DFT results

With HSE06, we obtain for CaHfN2 (I41/amd) a theoretical smallest valence-to-conduction band separation at the same k-point of 1.07 eV and a theoretical E<sub>g</sub>^SOC of 1.01 eV.
With r2SCAN, we obtain for Zr<sub>2</sub>Ir<sub>2</sub>SnTe (P-4m2) a theoretical smallest valence-to-conduction band separation at the same k-point of 1.28 eV.
With r2SCANh, we obtain for AgBiNiTeO<sub>6</sub> (Pc) a theoretical smallest valence-to-conduction band separation at the same k-point of 3.07 eV, a crystallographic density D<sub>x</sub> of 8.25 g/cc and an energy above the convex hull of competing phases of 67 meV atom⁻¹.
With HSE06, we obtain for palmierite-type Ba<sub>3</sub>(PO<sub>4</sub>)<sub>2</sub> a theoretical smallest valence-to-conduction band separation at the same k-point of 7.03 eV and a theoretical E<sub>g</sub>^SOC of 6.98 eV.
Calculations on Sr2NdSbO6 (P21/c) with HSE06 (remark: 4f levels left out) yield a theoretical smallest valence-to-conduction band separation at the same k-point of 5.71 eV and a theoretical E<sub>g</sub>^SOC of 5.53 eV.
Calculations on ReI<sub>3</sub> (Pmmn) with HSE06 yield a theoretical smallest valence-to-conduction band separation at the same k-point of 1.05 eV and a theoretical E<sub>g</sub>^SOC of 0.80 eV.
With HSE06, we obtain for Li<sub>2</sub>GeO<sub>3</sub> (C2/c) a theoretical smallest valence-to-conduction band separation at the same k-point of 6.65 eV. Experimentally, Li2GeO3 (Cmc21) has an optical gap of 6.0 eV.
With HSE06, we obtain for AgAlSiSe<sub>4</sub> (I-4) a theoretical smallest valence-to-conduction band separation at the same k-point of 3.42 eV.
With r2SCAN, we obtain for Sn<sub>2</sub>GeO<sub>6</sub> (Pbcn) a theoretical smallest valence-to-conduction band separation at the same k-point of 2.21 eV.
With HSE06, we obtain for ordered Hf<sub>0.5</sub>Zr<sub>0.5</sub>O<sub>2</sub> (C2/m) a theoretical smallest valence-to-conduction band separation at the same k-point of 6.02 eV.
Calculations on wurtzite AlSb with r2SCAN+rVV10 yield a theoretical smallest valence-to-conduction band separation at the same k-point of 1.41 eV. As measured, AlSb (zincblende, F-43m) has a smallest direct gap of 2.2 eV (300 K).
With HSE06, we obtain for ScAlF<sub>6</sub> (R-3) a theoretical smallest valence-to-conduction band separation at the same k-point of 9.41 eV.